Simulation summary

| formula | symmetry | case | theory | remark | top optical phonon [cm-1] | measured |
|---|---|---|---|---|---|---|
| LiRhAl2 | Fm-3m | -1% biaxial strain in the (001) plane | PET-OMat-S (machine-learned potential) | without LO-TO splitting | 441 | - |
| W₂CoNi | Pmmm | - | PBE | without LO-TO splitting | 244 | - |
| In₃AlN₃Sb | Pm | - | PET-OMat-S (machine-learned potential) | without LO-TO splitting | 647 | - |
| Al₄PAs₃ | R3m | - | PET-OMat-S+D3(BJ) (machine-learned potential) | without LO-TO splitting | 441 | - |
| LiLaIn₆ | P4/mmm | +1% uniaxial strain along [110] | MACE-MPA-0 (machine-learned potential) | without LO-TO splitting | 218 | - |
| B2 ScAl | Pm-3m | -2.4% biaxial strain in the (001) plane | PBE | doubtful: differences from other cells or methods may come from unequal k-meshes, smearings or other settings; without LO-TO splitting | 282 | - |
| K2NiF4-type barium orthostannate | - | -3.6% biaxial strain in the (001) plane | PBE | without LO-TO splitting | 695 | - |
| BaCdBiF | P4/nmm | - | PET-MAD-S 1.6 (machine-learned potential) | without LO-TO splitting | 213 | - |
| low cristobalite (silica) | - | - | PBE | without LO-TO splitting | 1173 | highest zone-centre phonon = 1196 cm⁻¹ (powder, infrared spectroscopy) |
| BaCaZrTiO6 | F-43m | - | rigid-ion Morse (force field) | without LO-TO splitting | 919 | - |
| LaAgO₂ | R-3m | - | PET-OMAD-S (machine-learned potential) | without LO-TO splitting | 558 | - |
| Sn₂Ge₅S₇ | C2/m | - | PET-OMAD-S (machine-learned potential) | without LO-TO splitting | 237 | - |
| Sr₂ZrSnO₆ | Amm2 | - | rigid-ion Morse (force field) | without LO-TO splitting | 918 | - |
| Ga₅NP₃As | Cm | - | GFN1-xTB (tight binding) | without LO-TO splitting | 398 | - |
| SnGe3Si2N8 | C2 | - | PET-MAD-S 1.6 (machine-learned potential) | without LO-TO splitting | 937 | - |
| Au₄BN₂Cl | P4/mmm | - | PET-OMat-S (machine-learned potential) | without LO-TO splitting | 1412 | - |
| CGeSi₄ | Imm2 | - | GFN1-xTB (tight binding) | without LO-TO splitting | 509 | - |
| CrB-type calcium monosilicide | - | - | PBE | without LO-TO splitting | 368 | CaSi (Cmcm): highest zone-centre phonon = 355.9 cm⁻¹ (film, micro-Raman at room temperature) |
| niobium arsenide | I4₁md | +1% biaxial strain in the (001) plane | PET-OMAD-S (machine-learned potential) | without LO-TO splitting | 265 | unstrained NbAs (non-centrosymmetric body-centred tetragonal (NbAs type), I41md): highest zone-centre phonon = 268.2 cm⁻¹ (single crystal, 300 K, polarized micro-Raman) |
| InGaP₂ | P3m1 | -1.5% biaxial strain in the (0001) plane | GFN1-xTB (tight binding) | without LO-TO splitting | 377 | unstrained InGaP2 (alloy, F-43m): highest zone-centre phonon = 372 cm⁻¹ (infrared transmission) |
| YNbO4 | P-4m2 | - | SevenNet-0+D3(BJ) (machine-learned potential) | without LO-TO splitting | 652 | YNbO4 (M fergusonite (monoclinic), C2/c): highest zone-centre phonon = 832 cm⁻¹ (Raman-active modes only, Raman spectroscopy) |
| Ni₃AgCu₂In₂ | Pmm2 | - | PET-OMat-S (machine-learned potential) | without LO-TO splitting | 225 | - |
| t-zirconia | - | -1.2% biaxial strain in the (110) plane | PBE | without LO-TO splitting | 634 | unstrained ZrO2 (tetragonal, P42/nmc): highest zone-centre phonon = 648 cm⁻¹ (powder, Raman spectroscopy) |
| CdSiCS | P3m1 | -1.5% uniaxial strain along [0001], other dimensions held | SevenNet-0 (machine-learned potential) | without LO-TO splitting | 678 | - |